| Compound | Space group | Case | expt. | Method | Result |
|---|---|---|---|---|---|
| Ga2AsBi | P-4m2 | -1.5% biaxial strain in the (110) plane | - | GGA-PBE | cell parameter a 4.301 Å; lattice parameter c 6.049 Å; density ρ 6.285 g/cm^3; mean nearest-neighbor separation 2.589 Å; smallest first-neighbour distance of bismuth 2.717 Å; longest Bi bond length in the first coordination shell 2.717 Å |
| AlCuIr | Pmmm | - | - | GGA-PBE | DOS near EF (about ±0.2 eV) 0.671 states/eV per atom |
| ordered Zr0.5Ti0.5Si0.5Ge0.5 | Pmm2 | +1.5% uniaxial strain along [100] | - | WC | DOS near EF (about ±0.2 eV) 0.531 states/eV per atom; mean magnitude of the group velocity on the Fermi surface 3.596 10⁵ m/s |
| B4Co18Ho5Ni3 | P6/mmm | - | - | GGA-PBE | cell parameter a 4.965 Å; lattice parameter c 17.61 Å |
| TaNb3P4 | C2/m | - | - | PET-OMat-S (machine-learned potential) | Hill shear modulus 56.88 GPa; isotropic Young's modulus in the Voigt–Reuss–Hill (VRH) scheme 153.1 GPa; Poisson's ratio (Hill) 0.346; longitudinal acoustic velocity (polycrystalline average) 5.741 km s⁻¹; S-wave velocity of the polycrystalline material 2.786 km s⁻¹; Debye temperature (elastic) 365.9 K |
| ordered Zr0.75Hf0.25O2 | Pmm2 | +1% uniaxial strain along [001] | - | HSE06@PBE | calculated Eg^dir 6.288 eV |
| T2-Al2C2Mg | - | -0.8% biaxial strain in the (11-20) plane | - | GGA-PBEsol | electron effective mass 0.36 m₀ |
| BIBO (B3BiO6) | - | - | volume 11.13 Å³/atom (diffraction) | GGA-PBEsol | atomic volume 11.6 Å3/atom |